Calculated properties

## Zn4Cu2Mg in #139, neutral missing Cu atom (VCu), periodic cell with 28 atoms
r²SCAN+D3(BJ)-ATM results
average DOS within approximately ±0.4 eV of the Fermi level: 0.291 states/eV per atom

## AlMg3Sr4 in #123
r²SCAN+SOC results
average DOS within approximately ±0.4 eV of the Fermi level: 0.738 states/eV per atom

## MoZnF6 in #12, 2D sheet, N = 2 layers
r2SCAN results
highest spin moment of any atom: 1.259 μB

## HoVO4 in I41/amd, (100) surface, 3.6 Å film
HSE06 results
highest spin moment of any atom: 3.932 μB

## Cu3Pt2 in #84, (110) slab, film thickness 8.2 Å
WC results
average DOS within approximately ±0.2 eV of the Fermi level: 0.641 states/eV per atom

## Pt3SeTe5 in #157
PET-OMAD-S (machine-learned potential) results
bulk modulus: 58 GPa

## RuNbTa2 in #225
LDA (VWN) results
average DOS within approximately ±0.4 eV of the Fermi level: 0.648 states/eV per atom

## AuSc in #221, Y substitutional on Sc (YSc), sublattice concentration 1/16
r2SCAN results
average DOS within approximately ±0.4 eV of the Fermi level: 0.700 states/eV per atom

## Ge5Si2C in Cm, neutral Ge vacancy (site 2 of 5), 32-atom cell, from the pure elements
SOGGA11 results
remark: doubtful: it includes the strain energy of another functional's geometry
defect formation energy: 1.57 eV

## FeCuCa2O3S in #129, (100) slab, film thickness 3.7 Å
HSE06 results
remark: doubtful: it includes the strain energy of another functional's geometry
surface energy: 0.68 J/m^2

## AlGa6P4As3 in #44, Sn substitutional on P (SnP) (site 2 of 4), sublattice concentration 1/8
r2SCAN results
remark: doubtful
substitutional energy: 2.07 eV

## RhYSb in #216
r2SCAN results
a-axis lattice constant: 6.521 angstrom

## beta-gallium(II) sulfide, Mn substitutional on Ga (MnGa), sublattice concentration 1/16
r²SCAN+rVV10 results
net μ_spin per cell: 4 μB
highest spin moment of any atom: 3.935 μB

## CaAu3Zn3 in P63/m, (11-20) surface, 8.3 Å film
HSE06 results
calculated band gap: 0.00 eV

## AgPdF4 in #15, O substitutional on F (OF) (2-fold site), sublattice concentration 1/16
PBEsol results
average DOS within approximately ±0.4 eV of the Fermi level: 0.420 states/eV per atom

## MgLaZnIn in F-43m, (110) surface, 5.1 Å film
HSEsol results
calculated band gap: 0.00 eV

## ordered Cd0.25Zn0.375Hg0.375S0.75Se0.25 in #1
Stillinger-Weber (force field) results
polycrystalline shear wave velocity: 2.192 km/s
Debye temperature from elastic wave velocities: 254.3 K

## CuCsSe4 in #19, neutral missing Se atom (VSe) (next to 1 Cu and 1 Se), periodic cell with 48 atoms
PBEsol results
mean outward displacement of first-shell atoms from the defect site: 0.281 angstrom
displacement d_max of the most displaced host atom: 0.564 angstrom

## VKCl6 in #216, (110) slab, film thickness 6.8 Å
LDA results
remark: doubtful: it includes the strain energy of another functional's geometry
surface energy: 0.09 J/m^2

## Mo2Nb in #139, (001) slab, film thickness 14.3 Å
LDA results
average DOS within approximately ±0.2 eV of the Fermi level: 1.167 states/eV per atom

## ordered MgSe0.5Te0.5 in #166, (11-20) slab, film thickness 12.1 Å
HISS results
calculated band gap: 1.93 eV

## ordered PbS0.25Se0.75 in #12
PET-OMAD-S (machine-learned potential) results
V/N: 27.7 Å³/atom

## ilmenite-type magnesium metagermanate in #148, (10-11) slab, film thickness 8.2 Å
HSE06 results
calculated band gap: 4.17 eV
experiment: bulk MgGeO3 (Pbca): optical gap 5.68 eV (polycrystal, 295 K, diffuse reflectance)

## Pd4Au3In2 in C2/m
r²SCAN+rVV10 results
average DOS within approximately ±0.2 eV of the Fermi level: 0.301 states/eV per atom

## arsenic trioxide in #5, 2D sheet, N = 4 layers
HSE06+D3 results
E_vac − E_CBM: 1.79 eV

## PtNaKTe2 in #36, Cl substitutional on Te (ClTe) (7-fold site), sublattice concentration 1/12
HSE06 results
remark: doubtful: a hybrid seldom loses a moment, so this one has probably kept a false state from its start
calculated widest gap in the density of states around EF: 1.055 eV
calculated energy gap between occupied and unoccupied states: 0.000 eV
net μ_spin per cell: 0.000 μB
highest spin moment of any atom: 0.000 μB

## HfCo2B2 in I4/mmm, (100) surface, 5.1 Å film
HSE06 results
electron work function: 4.67 eV

## V2CoPd in P4/mmm
PBEsol results
remark: without LO-TO splitting
highest Γ-point phonon frequency: 294 cm⁻¹

## RaLi2GeSe4 in #121, (100) slab, film thickness 7.0 Å
r2SCAN results
surface energy: 0.39 J/m^2

## In4AuAg3O8 in #166
PBEsol results
Debye temperature from elastic wave velocities: 283.0 K

## GaBiTe2 in R-3m, (10-10) surface, 6.3 Å film
TASK results
calculated band gap: 0.00 eV

## Ca2RhPt3 in R-3m
LDA results
average DOS within approximately ±0.4 eV of the Fermi level: 0.538 states/eV per atom